{"compound": "tetragonal Al3Sb2As", "space_group": "I-4m2", "method": "MS2", "calculated lowest direct bandgap [eV]": 1.373}
{"compound": "tetragonal MgHg2Te3", "space_group": "I-4m2", "method": "DFT (PBE)", "C33 [GPa]": 42.92, "C44 [GPa]": 17.47, "Voigt-Reuss-Hill Poisson ratio ν_VRH": 0.334, "polycrystalline longitudinal sound velocity [km/s]": 2.868, "transverse elastic wave velocity in the polycrystal [km/s]": 1.431, "Debye temperature from elastic constants [K]": 144.8}
{"compound": "tetragonal HfTaTi2N4", "space_group": "I-4m2", "method": "DFT (PBEsol)", "C33 [GPa]": 664.0, "C44 [GPa]": 136.7, "Voigt-Reuss-Hill Poisson ratio ν_VRH": 0.252, "polycrystalline longitudinal sound velocity [km/s]": 7.260, "transverse elastic wave velocity in the polycrystal [km/s]": 4.181, "Debye temperature from elastic constants [K]": 638.0}
{"compound": "rhombohedral GaBP2", "space_group": "R3m", "method": "PBE+D3(BJ)", "bulk modulus [GPa]": 109}
{"compound": "α-tantalum hemicarbide", "system": "-3.6% biaxial (0001) strain at constant perpendicular cell length", "method": "DFT (PBEsol)", "ρλ along the c-axis [10⁻¹⁶ Ω m²]": 21.79, "strain energy E_s [meV per atom]": 80.30, "mean biaxial stress (tension positive) [GPa]": -28.37}
{"compound": "calcite-type InBO3", "space_group": "R-3c", "method": "DFT (PBEsol)", "lattice constant a [Å]": 4.856, "unit cell dimension c [Å]": 15.45, "volumetric mass density [g cm⁻³]": 5.484, "average distance from each atom to its closest neighbor [Å]": 1.540, "experiment": "a = 4.823, c = 15.456 Å (calcite type)"}
{"compound": "hexagonal KZnAs", "space_group": "P63/mmc", "system": "uniaxial strain ε = +1% along [0001]", "method": "HSE06@PBE", "calculated energy band gap [eV]": 1.18}
{"compound": "trigonal InAlPSb", "space_group": "P3m1", "method": "DFT (PBEsol)", "bulk modulus [GPa]": 59}
{"compound": "zinc-blende GaAs", "space_group": "F-43m", "system": "at 2 GPa", "method": "DFT (PBE)", "calculated energy band gap [eV]": 0.28, "experiment": "GaAs (zincblende, F-43m) at ambient pressure: band gap = 1.43 eV"}
{"compound": "rhombohedral bismuth", "system": "pressure: 4 GPa", "method": "DFT (PBEsol)", "C44 [GPa]": 30.24, "Voigt-Reuss-Hill Poisson ratio ν_VRH": 0.338, "polycrystalline longitudinal sound velocity [km/s]": 2.883, "transverse elastic wave velocity in the polycrystal [km/s]": 1.426, "Debye temperature from elastic constants [K]": 150.5, "experiment": "Bi (R-3m) at ambient pressure: Poisson's ratio = 0.33 (293 K, isotropic solid), longitudinal speed of sound = 2.18 km/s (plate (bulk) velocity), transverse speed of sound = 1.1 km/s (polycrystal, 293 K), Debye temperature = 120 K (approximate value); Bi (trigonal, R-3m) at ambient pressure: C44 = 11.5 GPa (single crystal, 298 K)"}
{"compound": "rhombohedral TlBiTe2 (thallium bismuth telluride)", "space_group": "R-3m", "method": "DFT (PBEsol)", "volumetric mass density [g cm⁻³]": 8.221, "average distance from each atom to its closest neighbor [Å]": 3.188, "lattice constant a [Å]": 4.501, "unit cell dimension c [Å]": 23.09, "mean Bi-site bond distance (CN = 6) [Å]": 3.141, "experiment": "density = 8.06 g/cm³ (rhombohedral, experimental density), a = 4.526, c = 23.116 Å (CsCl2I type)"}
{"compound": "D022 niobium trialuminide", "space_group": "I4/mmm", "method": "r2SCAN meta-GGA", "electronic density of states near the Fermi level (within about 0.2 eV) [states/eV per atom]": 0.114}
{"compound": "B1 magnesium oxide", "method": "HSE06 hybrid DFT", "calculated energy band gap [eV]": 6.48, "experiment": "band gap = 7.8 eV"}
{"compound": "L12 YIn3", "system": "pressure: 8 GPa", "method": "PET-OMAD-S (machine-learned potential)", "volume [Å³/atom]": 21.5, "experiment": "YIn3 (Pm-3m) at ambient pressure: volume = 24.33 Å³/atom (diffraction)"}
{"compound": "rhombohedral ScGaN2", "space_group": "R-3m", "method": "DFT (PBEsol)", "remark": "without LO-TO splitting", "ω_max(Γ) [cm⁻¹]": 638}
{"compound": "AlBN2", "space_group": "P3m1", "method": "AM05", "volume [Å³/atom]": 8.2}
{"compound": "YLiGe", "space_group": "P63mc", "method": "PET-OMat-S (machine-learned potential)", "lowest zone-center optical phonon frequency (negative if imaginary) [cm⁻¹]": 60.00}
{"compound": "otavite (cadmium carbonate)", "space_group": "R-3c", "method": "PET-OMAD-S (machine-learned potential)", "modulus of rigidity (Hill average) [GPa]": 35.62, "E_Hill [GPa]": 95.53, "C11 [GPa]": 186.0, "C12 [GPa]": 97.00, "C13 [GPa]": 75.85, "C33 [GPa]": 98.82}
{"compound": "rhombohedral Zn2STe", "space_group": "R3m", "system": "+2.25% equibiaxial strain in (0001)", "method": "DFT (PBEsol)", "C33 [GPa]": 104.7, "C44 [GPa]": 24.36, "strain energy E_s [meV per atom]": 7.288, "mean biaxial stress (tension positive) [GPa]": 2.497, "Voigt-Reuss-Hill Poisson ratio ν_VRH": 0.283, "polycrystalline longitudinal sound velocity [km/s]": 4.201}
{"compound": "tetragonal barium peroxide", "method": "DFT (PBEsol)", "directionally averaged hole effective mass (harmonic mean) [m0]": 2.676}
{"compound": "tetragonal AlNiBN", "space_group": "P4/nmm", "method": "DFT (PBE)", "volume [Å³/atom]": 9.5}
{"compound": "cubic PbS (lead sulfide)", "space_group": "F-43m", "method": "DFT (PBEsol)", "volume [Å³/atom]": 34.9, "experiment": "PbS (Fm-3m): volume = 25.86 Å³/atom (120 K, diffraction)"}
{"compound": "rhombohedral RbBiS2", "space_group": "R-3m", "method": "DFT-LDA", "calculated energy band gap [eV]": 1.30, "experiment": "band gap = 1.36 eV (300 K, thermal gap)"}
{"compound": "rock-salt barium selenide", "space_group": "Fm-3m", "system": "-0.5% equibiaxial strain in (001)", "method": "PET-MAD-S 1.6 (machine-learned potential)", "strain energy E_s [meV per atom]": 0.539, "mean biaxial stress (tension positive) [GPa]": -0.495}